We ran revPBE on orthorhombic RbYCdN$_{2}$ (P222) and found that its theoretical band gap is 0.45 eV.

When the (110) L10 FePt surface (5.7 Å film) is calculated with DFT-PBEsol, the surface energy is 2.54 J/m².

When a neutral K monovacancy in tetragonal K$_{2}$PdH$_{4}$ (I4/mmm) (35-atom cell, from the pure elements) is calculated with PET-OMat-S (machine-learned potential), the formation energy is 0.91 eV.

We ran PBE+D3(BJ) on Sn substituting for Tl in Li5TlIn (R3m) (1 in 4) and found that its density of states within about 0.4 eV of the Fermi level is 0.304 states/eV per atom.

When In6N5As (R3) is calculated with PET-OMAD-S (machine-learned potential), the shear modulus (Hill average) is 44.42 GPa, the Young's modulus (Hill average) is 117.4 GPa, the elastic constant C11 is 177.5 GPa, the elastic constant C12 is 86.76 GPa, the elastic constant C13 is 66.93 GPa and the elastic constant C33 is 187.8 GPa.

When a neutral Fe monovacancy in tetragonal FePtNi$_{6}$ (P4/mmm) (32-atom cell, from the pure elements) is calculated with TPSS (remark: doubtful: it includes the strain energy of another functional's geometry), the formation energy is 2.37 eV.

We ran r2SCAN+rVV10 on a sheet of PbSb2Te4 (R-3m) (1 layer) and found that its electron affinity is 4.26 eV.

When a neutral Sr monovacancy (11-fold site) in orthorhombic LiSr$_{2}$Ge$_{3}$ (Pnnm) (48-atom cell, from the pure elements) is calculated with MACE-MPA-0 (machine-learned potential), the formation energy is 2.31 eV.

We ran DFT-PBEsol on a neutral Cl monovacancy in rhombohedral Cu$_{3}$TeS$_{3}$Cl (R3m) (32-atom cell) and found that its theoretical widest gap near the Fermi level is 0.622 eV and its theoretical gap between filled and empty levels is 0.000 eV.

We ran DFT-PBE on a (100) film of SrSi (about 9 Å thick) and found that its work function is 3.22 eV.

When a Bi-on-Ta substitution in cubic Cs$_{2}$TaCl$_{6}$ (Fm$\bar{3}$m) (1 in 4) is calculated with DFT-r2SCAN, the lattice constant a is 10.46 Å, the mean distance from the doped site to its 6 nearest neighbours is 2.715 Å and the change in volume per atom is 2.871 %.

When a neutral As antisite on the Al site (site 3 of 3) in orthorhombic GaAlPAs (Pmm2) (24-atom cell, from the pure elements) is calculated with vdW-DF-cx (remark: doubtful: it includes the strain energy of another functional's geometry), the formation energy is 2.71 eV.

We ran DFT-r2SCAN on a Ni-on-Li substitution in rock-salt LiH (6.25% Ni) and found that its net spin moment of the cell is 1 μB and its largest spin moment on one atom is 0.773 μB.

We ran DFT (LDA) on a vanadium-on-W substitution in a sheet of WSe$_{2}$ (1 in 12) and found that its substitution energy is -0.20 eV.

We ran DFT (LDA) on c-Si and found that its theoretical widest gap near the Fermi level is 0.477 eV and its theoretical gap between filled and empty levels is 0.477 eV. Measurements on it find a band gap of 1.12 eV (diamond structure).

We ran rSCAN on VAu4 (I4/m) and found that its magnetic moment is 0.45 μB per atom. As measured, it has a saturation moment per atom of 0.2013 μB (pulsed-field magnetization).

When a neutral O monovacancy in wurtzite CdO (36-atom cell) is calculated with DFT-HSE06, the theoretical widest gap near the Fermi level is 2.195 eV and the theoretical gap between filled and empty levels is 2.195 eV. In the lab, CdO (Fm-3m) shows an optical gap of 2.29 eV (polycrystal, direct, Burstein-shifted, electron concentration 0.9 to 1.6e20 cm-3, photocurrent quantum yield spectra).

When rhombohedral Sb$_{2}$STe$_{2}$ (R3m) is calculated with PBE+D3(BJ), the lattice constant a is 4.147 Å and the lattice constant c is 28.68 Å.

When trigonal SrInAl$_{2}$Sb (P3m1) is calculated with DFT-PBEsol, the volume is 27.5 Å³ per atom.

We ran DFT-PBEsol on SrHfRu4Si4 (C2/m) and found that its volume is 16.1 Å³ per atom.

When the (100) tetragonal ordered Ba$_{0.5}$Sr$_{0.5}$F$_{2}$ surface (P4/nmm) (6.3 Å film) is calculated with DFT-PBEsol, the electron affinity is 0.88 eV.

When scheelite-type PbWO$_{4}$ (I4$_{1}$/a) is calculated with DFT-PBEsol, the theoretical band gap is 3.16 eV. Experimentally, it has a band gap of 3.9 eV (scheelite).

When the (001) surface of PtS2 (Pnnm) (3.7 Å film) is calculated with DFT-PBEsol, the electron affinity is 4.00 eV.

When the (010) orthorhombic Ti$_{2}$Nb$_{3}$CN$_{4}$ surface (Immm) (8.6 Å film) is calculated with DFT-PBE, the density of states within about 0.2 eV of the Fermi level is 0.378 states/eV per atom.